Computed values

CrNi2 in I4/mmm, No. 139, (001) surface plane, film thickness 21.3 Å by LDA -> DOS near EF (about ±0.2 eV) 1.124 states/eV per atom
La2Pd3TiGe4 in P-4m2, neutral Pd-on-Ge antisite (site 1 of 3), 30-atom cell, from the pure elements by r2SCAN -> formation enthalpy 0.40 eV
TaMo10 in C2/m, No. 12, (110) surface plane, film thickness 8.3 Å by HSE06 -> calculated bandgap energy 0.00 eV
ZrTiPt2Si2 in Pmc2_1, No. 26, Zn_{Pt} center (next to 2 Pt, 4 Si, 4 Ti and 2 Zr), 1-in-8 replacement by MACE-MPA-0 (machine-learned potential) -> substitution energy 1.81 eV
SrFe2PAs in I4mm, Ga substituting for As, 1 in 5 by r2SCAN -> substitution energy 1.52 eV
Cd3ZnO4 in Cmmm, No. 65, Zn_{Cd}⁰ center (site 1 of 2), 32-atom supercell by LC-ωPBE -> calculated largest energy gap near the Fermi level 6.161 eV, calculated HOMO-LUMO gap 6.161 eV; vs measured: undoped Cd3ZnO4 (alloy, Fm-3m): optical gap = 2.8 eV
CsLiTiF6 in P312, No. 149 by HSE06 -> V/N 17.5 Å³/atom; vs measured: CsLiTiF6 (Pbcn): volume = 15.73 Å³/atom (295 K, diffraction)
Na2AgAuTe2 in P-6m2, No. 187, (11-20) surface plane, film thickness 4.7 Å by r2SCAN -> conduction band minimum below the vacuum level 2.94 eV
Ca2SnTe3 in P-3m1, No. 164, (11-20) surface plane, film thickness 6.7 Å by PBEsol -> calculated bandgap energy 0.19 eV
Mo2RuCu in P4mm by SOGGA -> DOS near EF (about ±0.2 eV) 1.034 states/eV per atom, mean Fermi velocity ⟨vF⟩ 2.508 10⁵ m/s
CaCoMnGe2 in I-4m2, No. 119, (100) surface plane, film thickness 5.9 Å by HSEsol -> magnetization M 1.02 Bohr magnetons per atom
Ti2MoCu in P4/mmm, No. 123 by r2SCAN -> V/N 15.1 Å³/atom
Cs2TeOF4 in Cmcm, Sb substituting for Te, 1 in 4 by r2SCAN -> length of lattice vector a 6.664 Å, cell length b 14.57 Å, lattice constant c 7.242 Å, mean dopant–nearest-neighbour distance 1.835 Å, volume change per atom 0.420 %
In2Ga4Te3Se3 in Cm, No. 8, two-dimensional crystal, 2-layer by rev-vdW-DF2 (remark: doubtful) -> valence band maximum below the vacuum level 5.52 eV
Rb2CdFCl3 in Immm, No. 71 by HSE06 -> ΔHf -1.97 eV atom⁻¹
Ca5ZnIn4 in P4/mmm, (110) surface, 8.0 Å film by r2SCAN (remark: doubtful: the cells may differ in a second way, such as a distortion that only some of them made, so their differences needn't come from the stated change) -> surface energy 0.73 J/m^2